Computed values

We ran optB88-vdW on MnIrSn (F-43m) and found that its m_spin(Mn) is 3.50 μ_B.

When Na3Li(SO4)2·6H2O (R3c) is calculated with AM05, the second-order elastic constant C33 is 48.8 GPa, the second-order elastic constant C44 is 13.1 GPa and the second-order elastic constant C66 is 15.6 GPa.

When trigonal antimony triiodide is calculated with revPBE (remark: it relaxed far from the starting structure), the lattice parameter along the a axis is 7.979 Å and the length of lattice vector c is 28.602 Å. Experimentally, it has a = 7.5, c = 20.93 Å (DO5).

We ran GGA-PBE on perovskite praseodymium scandate and found that its formation enthalpy is -3.4 eV/atom.

We ran r²SCAN on AgTe (Pnma) and found that its formation enthalpy is -0.1 eV/atom.

When ThSi (Pnma) is calculated with revPBE, the mean atomic volume is 25 Å^3/atom. When it is measured, the volume is 24.08 Å³/atom (diffraction).

We ran GGA-PBE on titanium aluminum carbide 312 MAX phase and found that its mean atomic volume is 13 Å^3/atom.

When melilite-type strontium magnesium disilicate is calculated with rev-vdW-DF2, the formation enthalpy is -3.1 eV/atom. In experiments on it, the formation enthalpy is -921.74 kcal/mol (298 K).

We ran BEEF-vdW on zincblende copper(I) bromide and found that its second-order elastic constant C33 is 42.8 GPa, its second-order elastic constant C44 is 15.5 GPa and its second-order elastic constant C66 is 15.5 GPa. Experimentally, it has a C44 of 14.7 GPa.

When Ba5O15Ta4 (P-3m1) is calculated with r²SCAN, the energy of cohesion is 6.81 eV/atom.

We ran r²SCAN0 on zircon-type lutetium orthovanadate (I4_1/amd) (remark: the highest of several in any direction) and found that its zone-centre longitudinal optic mode frequency is 1019 1/cm.

When Li(H2SeO3)(HSeO3) (lithium trihydrogen selenite) (Pc) is calculated with optB86b-vdW, the lattice parameter along the a axis is 5.447 Å, the lattice constant b is 7.874 Å, the length of lattice vector c is 7.084 Å and the crystallographic angle β is 122.20 °.

When LiAlSi2O6 (C2/c) is calculated with B3LYP, the second-order elastic constant C33 is 270 GPa, the second-order elastic constant C44 is 101 GPa and the second-order elastic constant C66 is 63.5 GPa.

When ClNa3O4W (P4/nmm) is calculated with HSEsol, the formation enthalpy is -2.1 eV/atom.

We ran G0W0 from PBE on TlBiS2 (thallium bismuth sulfide) (R-3m) (on the r2SCAN+rVV10 structure) and found that its calculated electronic band gap is 0.8 eV. As measured, it has a band gap of 0.4 eV.

When rocksalt sodium fluoride is calculated with OFR2, the longitudinal sound velocity is 5.93 km/s, the shear wave velocity is 3.52 km/s and the Θ_D is 502 K. Experimentally, it has a longitudinal speed of sound of 5.66 km/s (rock salt, polycrystal), a transverse speed of sound of 3.33 km/s (isotropic speed) and a Debye temperature of 492 K (NaCl structure, from elastic constants, near 0 K).

When GeK4P4S12 (C2/c) is calculated with optB86b-vdW, the lattice parameter along the a axis is 11.937 Å, the lattice constant b is 7.743 Å, the length of lattice vector c is 23.246 Å and the crystallographic angle β is 99.62 °.

We ran vdW-DF3-opt2 on double perovskite tricalcium tungstate and found that its mean atomic volume is 13 Å^3/atom. As measured, Ca3WO6 (P21/c) has a volume of 12.91 Å³/atom (diffraction).

When KCu4AsS4 (P21) is calculated with optB88-vdW, the formation enthalpy is -0.4 eV/atom.

We ran BLYP on BaCuB2O5 (C2) and found that its electronic dielectric constant is 3.88.

When Rh (Fm-3m) is calculated with optB86b-vdW, the orientation-averaged shear modulus G is 162 GPa, the polycrystalline Young's modulus E is 406 GPa, the Poisson's ratio (polycrystalline average) is 0.256, the second-order elastic constant C11 is 439 GPa, the second-order elastic constant C12 is 197 GPa and the second-order elastic constant C13 is 197 GPa. As measured, it has a shear modulus of 147.1 GPa (fcc), a Young's modulus of 379 GPa (293 K, low reliability), a Poisson's ratio of 0.26 (fcc, 293 K), a C11 of 413 GPa (single crystal) and a C12 of 193.5 GPa (single crystal, 300 K).

When GaNb4S8 (F-43m) is calculated with optB88-vdW, the net magnetic moment μ is 0.0 μB/atom.

We ran SCAN on CsCl-type TlBr (Pm-3m) and found that its mean atomic volume is 31 Å^3/atom. Experimentally, it has a volume of 31.52 Å³/atom (diffraction).

When CuLa3O2S3 (Pnma) is calculated with GGA-PBE, the mean atomic volume is 19 Å^3/atom. Experimentally, it has a volume of 19.20 Å³/atom (diffraction).

When MAX-phase GaNTi2 is calculated with AM05, the formation enthalpy is -1.3 eV/atom.

We ran r²SCAN on CaFe4Sb12 skutterudite and found that its m_spin(Fe) is 1.45 μ_B.

We ran revPBE+D3 on 1T-zirconium disulfide (P-3m1) and found that its highest zone-center phonon frequency with LO-TO splitting is 351 1/cm.

We ran LAK on zincblende cadmium sulfide and found that its lattice parameter along the a axis is 5.961 Å. Experimentally, it has a = 5.83 Å (zincblende, 300 K).

When antifluorite sodium oxide is calculated with RPBE, the lattice parameter along the a axis is 5.694 Å. In experiments on it, a = 5.55 Å (295 K).

We ran revTPSS on L21 Co2SiTi and found that its m_spin(Co) is 1.03 μ_B and its m_spin(Ti) is 0.01 μ_B.

When CuMg2 (Fddd) is calculated with RPBE, the lattice parameter along the a axis is 5.341 Å, the lattice constant b is 9.158 Å and the length of lattice vector c is 18.545 Å. In experiments on it, a = 5.29, c = 18.33 Å (on the paper's own axes).

When ErCl3 (C2/m) is calculated with r²SCAN0 (remark: 4f levels left out), the calculated electronic band gap is 7.4 eV.